Q: What does DFT (PBE) give for a neutral N-site vacancy (V(N)) (site 2 of 6) in AlGa4InN6 (No. 156) (36-atom supercell, elemental reference states)?
A: The formation energy E_f is 3.4 eV.

Q: What does DFT (LDA) give for a neutral H interstitial in MgCuO2 (I41/amd) (32-atom cell, from the pure elements)?
A: The formation energy E_f is -0.3 eV.

Q: What does DFT (r2SCAN) give for LaPd2Sb2 (P4/nmm)?
A: The mean density of states in a window of roughly ±0.4 eV centred on EF is 0.386 states/eV per atom.

Task: estimate the r²SCAN+D3(BJ) result for HfN8Si3Zr2 (No. 6).
Answer: CBM effective mass 1.08 m_e

When FeGe (P6/mmm) is measured, the ordered moment is 1.6 μB (single crystal, for Fe, 4.2 K, single-crystal neutron diffraction).
Task: estimate the DFT (PBE) result for hexagonal FeGe (P6/mmm).
Answer: mean density of states in a window of roughly ±0.2 eV centred on EF 0.787 states/eV per atom, near-EF spin polarization -49.56 % and largest on-site spin moment 1.410 Bohr magnetons

Task: estimate the rVV10 result for AsS3Sb (No. 12).
Answer: heat of formation -0.3 eV per atom

Q: What does PBE0@PBE give for Al2As3GaIn3P3 (No. 8)?
A: The computed Eg is 2.4 eV.

Task: estimate the PET-OMat-S (machine-learned potential) result for the (100) surface of MnP-type PdSi (Pnma) (11.2 Å film).
Answer: surface energy per unit area 1.4 J m⁻²

Q: What does DFT (PBEsol) give for a thin (10-10)-oriented layer of Sr (strontium) (thickness ≈ 7 Å, La substituted for the outermost Sr)?
A: The mean nearest-neighbour (NN) spacing is 3.730 Å, the thickness t measured between outermost atomic centres is 4.497 Å and the distance from a substituent to the closest unsubstituted atom of the slab is 3.730 Å.

Task: estimate the DFT (PBEsol) result for Ga2Li5NaZn (No. 8).
Answer: crystal density 2.564 g/cm3, mean nearest-neighbour (NN) spacing 2.658 Å, unit cell dimension a 7.943 Å, unit cell dimension b 4.629 Å, lattice parameter c 9.675 Å and β angle of the conventional unit cell 107.1 degrees

Q: What does DFT (PBEsol) give for the (11-20) FeNi surface (No. 187) (4.9 Å slab)?
A: The surface energy per unit area is 2.6 J m⁻².

Task: estimate the DFT (PBE) result for a neutral N vacancy in NbN (I41md) (36-atom cell, N-rich).
Answer: formation energy E_f 4.1 eV